DFT results

According to r2SCAN, face-centered cubic palladium has a phonon-limited resistivity at 300 K of 9.7 μΩ cm. In experiments on Pd (Fm-3m), the resistivity is 10.8 μΩ cm (fcc, 273 K).

At the r2SCAN level, LiPt7 (Fm-3m) shows a phonon-limited resistivity at 300 K of 11.4 μΩ cm.

At the r2SCAN level, epsilon-zirconium dihydride (under an applied pressure of 4 GPa) shows a phonon-limited resistivity at 300 K of 12.9 μΩ cm.

At the PBEsol level, HfNbC2 (R-3m, No. 166) (same cell size and shape as HfZrC2) shows a phonon-limited resistivity at 300 K of 28.7 μΩ cm.

According to PBEsol, barium monogermanide (Cmcm, No. 63) (same cell size and shape as BaSi) (remark: doubtful) has a phonon-limited resistivity at 300 K of 64.7 μΩ cm.

According to PBEsol, C15 HfMo2 has a phonon-limited resistivity at 300 K of 12.1 μΩ cm.

At the PBEsol level, NbSiAs (P4/nmm, No. 129) (under an applied pressure of 2 GPa) (remark: doubtful) shows a phonon-limited resistivity at 300 K of 36.1 μΩ cm. When NbSiAs (P4/nmm) at ambient pressure is measured, the resistivity is 410 μΩ cm (300 K).

At the PBEsol level, CsCl-type TaW (m/n superlattice, m = 1, n = 1) shows a phonon-limited resistivity at 300 K of 5.8 μΩ cm.